Calculated properties

[HSEsol] cubic perovskite BaFeO₃: calculated VBM–CBM gap = 0.00 eV
[HSE03] ZrO2 (space group P42/nmc): calculated VBM–CBM gap = 5.40 eV; vs measured: band gap 5.8 eV (tetragonal)
[DFT-PBEsol] SnHf₂O₆ (space group C222): mass per unit volume = 4.383 g/cm3, mean nearest-neighbour (NN) spacing = 1.931 Å, lattice parameter a = 6.080 Å, b-axis lattice constant = 10.63 Å, lattice parameter c = 6.703 Å, average distance from the Sn site to its 4 nearest neighbors = 1.935 Å
[PET-MAD-S 1.6 (machine-learned potential)] Cd₂BiAsS₆ (space group P3̄1c): G_Hill = 16.07 GPa, VRH Young's modulus = 43.06 GPa, largest normal-mode wavenumber at the simulation cell's Brillouin-zone center = 334.8 1/cm, energy difference ΔE with respect to the P3̄1m arrangement having 67% dissimilar-atom pairs = -8.603 meV atom⁻¹, Hill-averaged Poisson ratio = 0.340, longitudinal acoustic velocity (polycrystalline average) = 3.782 km s⁻¹
[PBE+D4] K₃SbTe₄ (space group I4̄3m): ΔHf = -0.59 eV/atom
[SCAN] CoNiAu₂Sn₄ (space group C2/m), (001)-plane biaxial strain: -4.5%: density of states within about 0.2 eV of the Fermi energy = 0.408 states/eV per atom
[SevenNet-l3i5 (machine-learned potential)] LiCu₂Zn (space group P4/mmm): G_Hill = 30.32 GPa, VRH Young's modulus = 81.42 GPa, elastic stiffness constant C11 = 104.5 GPa, elastic stiffness constant C12 = 75.85 GPa, elastic stiffness constant C13 = 75.68 GPa, elastic stiffness constant C33 = 113.0 GPa
[DFT-PBEsol] FePb₂ (space group Pnnm), at the lattice parameters of FeSb₂: calculated VBM–CBM gap = 0.00 eV
[DFT-PBE] ZnSeO₄ (space group P2/c), at the lattice parameters of ZnWO₄ (remark: doubtful): density of states within about 0.4 eV of the Fermi energy = 0.051 states/eV per atom
[DFT-PBE] beta-LiGaO₂, biaxially strained by +1% in the (010) plane, cell otherwise fixed: hole effective mass (harmonic mean over directions) = 1.180 m0, strain energy Es = 1.166 meV atom⁻¹, half-trace of the in-plane stress tensor (compression negative) = 2.004 GPa
[DFT-PBE] FeNi₂ZnAl₂ (space group Pm), uniaxial [001] strain of +2%: distance from aluminum to the furthest atom in its first coordination sphere = 2.983 Å, mean lateral strain ε_lat = -0.567 %
[GW (G0W0@PBE)] Pb₂ZrTiO₆ (space group R3m): calculated VBM–CBM gap = 3.88 eV
[DFT-PBE] WO₃ (space group Pm3̄m): lattice parameter a = 3.823 Å, mass per unit volume = 6.892 g/cm3, mean nearest-neighbour (NN) spacing = 1.911 Å, minimum first-shell coordination distance d_min of O = 1.911 Å, distance from oxygen to the furthest atom in its first coordination sphere = 1.911 Å; vs measured: a = 3.772 Å (powder); WO3 (P21/c): density 7.16 g/cm³
[SCAN] Sn8C7Ge (space group P3m1) (remark: doubtful): density of states within about 0.4 eV of the Fermi energy = 0.143 states/eV per atom
[GW (G0W0@PBE)] SrCl₂ (space group Pnnm), at the lattice parameters of CaCl₂: calculated VBM–CBM gap = 8.15 eV; vs measured: unstrained SrCl2 (Fm-3m): band gap 7.5 eV
[DFT-PBEsol] Cs₂Au₂Br₃Cl₃ (space group Fmm2): ΔHf = -1.07 eV/atom